DFT results

Calculations on LiSbO3 (space group C2/c) with HSE06 yield a calculated band gap Eg of 4.7 eV.
With r2SCAN+rVV10, we obtain for LaMnSnH (space group P4/nmm) a calculated band gap Eg of 0.0 eV.
Experiment gives CaRuO3 (Pnma) a band gap of 0 eV (a metal, no gap). Calculations on CaRuO3 (space group Pnma) with r2SCAN yield a calculated band gap Eg of 0.0 eV.
Calculations on Cu3 Fe1 Mn1 S4 (space group I-42m) with r2SCAN yield a calculated band gap Eg of 0.5 eV.
Calculations on Mo3Se2I2 (space group R3) with HSE06 yield a calculated band gap Eg of 2.0 eV.
With HSE06, we obtain for Br1 Cl1 I2 Pd2 (space group P1) a calculated band gap Eg of 1.4 eV.
In the lab, PtO2 (P-3m1) shows a band gap of 1.8 eV (nanostructure, quoted from Jin et al.). Calculations on rutile PtO2 with r2SCAN+rVV10 yield a calculated band gap Eg of 0.0 eV.
Calculations on Br10 Cs4 I2 Sn3 (space group C2/m) with HSE06 yield a calculated band gap Eg of 0.6 eV.